Crystal & Symmetry & Method & Remark & Formation energy per atom [eV per atom] & lab value \\
\hline
KF & Fm3̄m, no. 225 & r2SCAN meta-GGA & - & -2.9 & formation enthalpy -567.3 kJ/mol, or -2.94 eV/atom (298 K) \\
Tl₂Hg₃S₄ & C2/c, no. 15 & revPBE & it relaxed far from the starting structure & -0.2 & - \\
SbO2 & Pna21 & SCAN & - & -1.4 & formation enthalpy -907.5 kJ/mol for Sb2O4, or -1.568 eV/atom (cervantite, 298.15 K) \\
Mn₂SiO₄ olivine & - & optB86b-vdW & - & -2.1 & formation enthalpy -1730.5 kJ/mol (298 K) \\
Ag₂PdO₂ & Immm, no. 71 & BLYP & - & -0.3 & - \\
α-Fe2O3 & R-3c & rev-vdW-DF2 & - & -1.4 & formation enthalpy -824.2 kJ/mol (α, 298 K) \\
Cu6Sn5 & C2/c & rev-vdW-DF2 & - & 0.0 & formation enthalpy -77.4 kJ/mol (η', 298 K) \\
NaVSi₂O₆ & C2/c, no. 15 & r2SCAN meta-GGA & - & -2.8 & - \\
α-CoI₂ & - & revPBE+D3 & D3 may have made this false & 0.0 & formation enthalpy -88.7 kJ/mol, or -0.306 eV/atom (298 K) \\
Cs₃As & P6₃cm, no. 185 & DFT (PBE) & - & -0.3 & - \\
Fe2B2O5 & P-1 & DFT (PBEsol) & - & -1.7 & - \\
rock-salt BaTe & Fm-3m & DFT (PBEsol) & - & -1.8 & formation enthalpy -269.6 kJ/mol \\
PbHfO₃ & Pbam, no. 55 & HSE06, corrected for spin-orbit coupling & - & -2.5 & - \\
HoAu3 & Pmmn & MS2 & - & -0.7 & - \\
TlTaS₃ & Pnma, no. 62 & DFT (PBE) & - & -0.8 & - \\
NiWO₄ & P2/c, no. 13 & DFT (PBEsol) & - & -1.7 & formation enthalpy -270.9 kcal/mol (298 K) \\
pyrite FeS₂ & Pa3̄, no. 205 & DFT (PBEsol) & - & -0.7 & formation enthalpy -0.615 eV/atom (pyrite, 298 K) \\
tetragonal scheelite BiVO4 & I41/a & vdW-DF2 & - & -2.2 & - \\
ZrGeTe4 & Cmc21 & DFT-LDA & - & -0.5 & - \\
B2 CoAl & Pm-3m & B3LYP & - & -0.5 & formation enthalpy -26.4 kcal/mol (298 K) \\
MoBr3 & Pmmn & DFT (PBEsol) & - & -0.6 & MoBr3 (phase not stated): formation enthalpy -0.736 eV/atom (298 K) \\
green phase BaDy₂CuO₅ & - & PBE0 & - & -2.9 & - \\
L12 TaRh₃ & - & RPBE & - & -0.6 & - \\
orthorhombic SiSe₂ & - & r2SCAN meta-GGA & - & -0.5 & formation enthalpy -180 kJ/mol (298 K, thermochemical tables) \\